Simulation summary

## VCrIr6 in P-6m2, neutral vacancy on the Ir sublattice (site 1 of 2), 24-atom cell
HISS results
density of states N(E) averaged over approximately E_F ± 0.4 eV: 0.388 states/eV per atom

## Sc4PS4 in I4/m, (1 1 0) slab, 17.3 Å film
HSEsol results
remark: doubtful: it includes the strain energy of another functional's geometry
surface energy γ: 1.18 J/m²

## TaNb14Rh in P4/mmm, neutral Nb vacancy (site 4 of 5), 32-atom cell
HSE06 results
density of states N(E) averaged over approximately E_F ± 0.4 eV: 0.844 states/eV per atom

## HgZnSSe in R3m, (11-20) surface, 6.0 Å film
r2SCAN results
conduction band minimum below the vacuum level: 4.19 eV

## Sn2Si3C2Ge3 in I-4m2, In dopant on a Si site (next to 4 C), 1 in 15
BEEF-vdW results
density of states N(E) averaged over approximately E_F ± 0.4 eV: 0.095 states/eV per atom

## Cu2AlGaO4 in P2/m
PBEsol results
V/N: 10.4 Å3/atom

## sanguite (KCuCl3) in P21/c, (001) surface, 8.6 Å film
PBEsol results
remark: not the ground state; doubtful
max. atomic spin moment m_s: 0.192 μ_B

## MgLaY, film, in (100) orientation,, about 8 Å thick, with Zn for the outermost Mg
r2SCAN results
work function φ: 3.15 eV

## FeCo2PtNi4 in P4mm, neutral Ni-on-Co antisite, 32-atom cell
PBEsol results
density of states N(E) averaged over approximately E_F ± 0.4 eV: 1.101 states/eV per atom
spin polarisation near the Fermi level: -48.46 %
total magnetization of the cell: 34.83 μ_B
max. atomic spin moment m_s: 2.769 μ_B

## Bi3InTe6 in Cmc21
PET-OMat-S (machine-learned potential) results
formation energy per atom: -0.16 eV atom⁻¹

## LaNiO2 in P4/mmm, Ag dopant on a Ni site, 1 in 8
PBEsol results
remark: doubtful
density of states N(E) averaged over approximately E_F ± 0.4 eV: 0.250 states/eV per atom
spin polarisation near the Fermi level: 2.60 %
total magnetization of the cell: 0.280 μ_B
max. atomic spin moment m_s: 0.684 μ_B

## SrLa7 in Immm
PBEsol results
density of states N(E) averaged over approximately E_F ± 0.2 eV: 1.559 states/eV per atom
VRH shear modulus G: 13.38 GPa
Hill Young's modulus E_H: 33.96 GPa
VRH Poisson's ratio: 0.269
aggregate compressional wave velocity V_P: 2.635 km/s
transverse elastic wave velocity in the polycrystal: 1.482 km/s

## EuCoGe3 in I4mm
r2SCAN results
density of states N(E) averaged over approximately E_F ± 0.2 eV: 0.714 states/eV per atom
spin polarisation near the Fermi level: 55.55 %
max. atomic spin moment m_s: 6.399 μ_B

## CoNi4 in I4/m, (1 0 1) slab, 8.8 Å film
r2SCAN results
density of states N(E) averaged over approximately E_F ± 0.2 eV: 1.081 states/eV per atom
spin polarisation near the Fermi level: -75.41 %
max. atomic spin moment m_s: 2.065 μ_B

## Y2ScInN in P4/mmm
PET-MAD-S 1.6 (machine-learned potential) results
remark: doubtful: the cell and its end members may not have kept one structure
energy of mixing ΔE_mix (reference states: Sc3InN and Y3InN, both in space group Pm-3m): 8.692 meV per atom

## CoSi in P21/c
PBEsol results
density of states N(E) averaged over approximately E_F ± 0.4 eV: 0.241 states/eV per atom

## Zr5TiN6 in P-3m1
HISS results
density of states N(E) averaged over approximately E_F ± 0.4 eV: 0.268 states/eV per atom

## LiCo6Ge6 in P-31m, Sb dopant on a Ge site (site 3 of 3), 1 in 18
r2SCAN results
unit-cell parameter a: 5.029 angstrom
cell parameter along the c axis: 7.569 angstrom
doped-site bond distance d_avg, averaged over the 8 nearest neighbours: 2.633 angstrom
change in average atomic volume: 1.084 %

## FePd3 in R-3m
r2SCAN+rVV10 results
density of states N(E) averaged over approximately E_F ± 0.2 eV: 0.744 states/eV per atom
average v_F: 4.342 10⁵ m/s
spin polarisation near the Fermi level: -51.43 %
max. atomic spin moment m_s: 3.315 μ_B
expt.: FePd3 (ordered AuCu3 type, Pm-3m): ordered moment = 2.73 μB (for Fe)

## HfZrSn in Pnma
OFR2 results
density of states N(E) averaged over approximately E_F ± 0.4 eV: 0.810 states/eV per atom

## Hf4S5Se3 in P3m1, neutral vacancy on the S sublattice (site 1 of 5), 36-atom cell, from the pure elements
r2SCAN+D3(BJ)-ATM results
defect formation enthalpy ΔH_f: 4.66 eV

## Ta10W in C2/m, (001) surface, 6.2 Å film
r2SCAN+D3(BJ)-ATM results
computed electronic band gap: 0.00 eV

## Ca4Y3ScTe8 in R-3m, neutral Y interstitial, 32-atom cell
HSE06 results
density of states N(E) averaged over approximately E_F ± 0.4 eV: 0.461 states/eV per atom

## Sn3Ge4Si5 in Pm
r2SCANh results
computed width of the largest electronic gap close to E_F: 0.492 eV
computed energy separation between the highest filled and lowest empty states: 0.492 eV

## CdCN2 in R-3m, (11-20) slab, 8.8 Å film
HSE06 results
ionization potential: 5.61 eV

## NbSnTe2SSe in Pm
rVV10 results
density of states N(E) averaged over approximately E_F ± 0.4 eV: 0.430 states/eV per atom
energy of mixing ΔE_mix (reference states: NbSnS3Se and NbSnTe3Se, both in space group Pm): 5.934 meV per atom

## In2GaAlO6 in R-3
LDA results
CBM effective mass: 0.23 m0

## BaMg2 in P63/mmc, (10-10) surface, 5.7 Å film
r2SCAN results
density of states N(E) averaged over approximately E_F ± 0.2 eV: 0.949 states/eV per atom

## Mg2La3Ga9 in C2/m, neutral vacancy on the Ga sublattice (12-fold site), 28-atom cell, from the pure elements
r2SCAN results
defect formation enthalpy ΔH_f: 1.35 eV

## hexagonal Gd2O3 in P-3m1, Ti substituting for Gd, 1 in 12
r2SCAN results
remark: doubtful: it includes the strain energy of another functional's geometry
ΔE_sub: 2.66 eV

## Fr4OCl2 in I4/mmm, P dopant on an O site, 1 in 5
r2SCAN+D3(BJ) results
remark: doubtful: the moment doesn't fit the electron count, so bands are partly filled on this k-mesh
total magnetization of the cell: 1.25 μ_B
max. atomic spin moment m_s: 0.759 μ_B

## Ti2Ta2Zn in Fmmm, (1 0 0) slab, 5.2 Å film
MACE-MPA-0 (machine-learned potential) results
surface energy γ: 1.94 J/m²